HSE06 predicts that MoRu$_3$Si$_2$ [P4/mmm] has a calculated band-gap energy of 0.00 eV.
HSE06+D3(BJ) predicts that TiMo$_2$Se$_6$ [P3m1] (under +1.8% shear between [1$\bar{1}$00] and [11$\bar{2}$0]) has a calculated band-gap energy of 0.00 eV.
HSE06 gives BiGaCl6 [R-3] a calculated band-gap energy of 3.52 eV.
WC gives infinite-layer SrCuO$_2$ [P4/mmm] (biaxially strained by -1.2% in the (100) plane) a calculated band-gap energy of 0.00 eV. As measured, unstrained SrCuO2 (Cmcm) has a band gap of 1.42 eV (single crystal, 300 K, polarized absorption).
HSE06+D3 gives face-centered cubic argon (at 4.5 gigapascals) a calculated band-gap energy of 10.93 eV. Experiment gives Ar (Fm-3m) at ambient pressure a band gap of 14.15 eV.
HSE06 gives CTe$_2$ (carbon ditelluride) [Pa$\bar{3}$] a calculated band-gap energy of 0.00 eV.
BEEF-vdW predicts that Ge$_7$Si$_4$C$_3$ [R3m] has a calculated band-gap energy of 0.00 eV.
HSE06 gives DyAgCu$_4$ [F$\bar{4}$3m] a calculated band-gap energy of 0.00 eV.
BEEF-vdW gives Sn$_3$Hf$_3$C$_4$Ge$_2$ [Pmm2] a calculated band-gap energy of 0.00 eV.
HSE06 gives LaRu$_2$GeSi [I4mm] a calculated band-gap energy of 0.00 eV.
PBEsol predicts that Y$_2$MnZrS$_6$ [R3] has a calculated band-gap energy of 0.76 eV.
HISS gives C18H8N4Te2 [C2/m] (-2% biaxial strain in the (001) plane) a calculated band-gap energy of 0.00 eV.